Simulation summary

* tetragonal Mo4Ta [I4/mmm, No. 139]: r²SCAN volume 16 Å3/atom
* monoclinic HgAgRbCl5 [C2/c, No. 15]: r2SCAN+rVV10 volume 28 Å3/atom
* tetragonal In2Pd9La [P4/mmm, No. 123]: r²SCAN volume 17 Å3/atom
* monoclinic GaPdBa [C2/m, No. 12]: r²SCAN volume 28 Å3/atom
* monoclinic CuP2O6 [C2/c, No. 15]: r2SCAN+U volume 11 Å3/atom
* monoclinic NpTmTl2Se4 [P2/m, No. 10]: r2SCAN+rVV10 volume 29 Å3/atom
* Ca3GdTi4O12 [Pm]: r2SCAN+U volume 11 Å3/atom
* n-decane (C10H22): r2SCAN+rVV10 volume 7 Å3/atom [measured: volume = 7.93 Å³/atom (150 K, diffraction)]
* monoclinic UAu2CsI8 [C2/m, No. 12]: r2SCAN+rVV10 volume 42 Å3/atom
* tetragonal Ir3MnHf4 [I4/mmm, No. 139]: r²SCAN volume 17 Å3/atom
* hexagonal Mg18Ba5Si13 [P-62m, No. 189]: r²SCAN volume 23 Å3/atom
* AmTaO2N [Ama2]: r²SCAN volume 13 Å3/atom